At the DFT (PBEsol) level, BaLaBS₄ (C2/m, no. 12) shows a volume of 23.5 Å³/atom. At the WC level, VTi₂Si₃C₆ (P3m1, no. 156) (at 2 gigapascals) shows a volume of 11.3 Å³/atom. At the r2SCAN meta-GGA level, YbNiIn₅ (P4/mmm, no. 123) shows a volume of 22.1 Å³/atom. According to DFT-LDA, BaNiPb₃ (I4mm, no. 107) has a volume of 26.4 Å³/atom. At the r2SCAN meta-GGA level, NbMoCo3Al3 (Pmm2) shows a volume of 13.7 Å³/atom. According to r²SCAN+rVV10, YNiAl₄Ga₂ (R3̄m, no. 166) has a volume of 18.4 Å³/atom. According to DFT (PBEsol), FeSi (P2₁/c, no. 14) (-0.8% uniaxial deformation along [100]) has a volume of 10.7 Å³/atom. According to SevenNet-0 (machine-learned potential), Mn2IrRu2PtAl2 (P-4m2) has a volume of 13.9 Å³/atom. According to HSE06 hybrid DFT, NaLu2NbO6 (R3) (R3 order with 100% unlike pairs) has a volume of 13.3 Å³/atom. At the r²SCAN+D3(BJ) level, C₆H₈B₂O₄ (P1̄, no. 2) (ε_biax = +2.4% in the (010) plane) shows a volume of 8.9 Å³/atom. Experimentally, unstrained C6H8B2O4 (P-1) has a volume of 9.30 Å³/atom (293 K, diffraction). At the r2SCAN meta-GGA level, ordered Hf₀.₇₅Ti₀.₂₅O₂ (R3̄m, no. 166) (at 15 gigapascals) shows a volume of 9.8 Å³/atom. According to r2SCAN meta-GGA, CaCu₃O₄ (Cmmm, no. 65) (-0.5% uniaxial deformation along [010]) has a volume of 12.0 Å³/atom.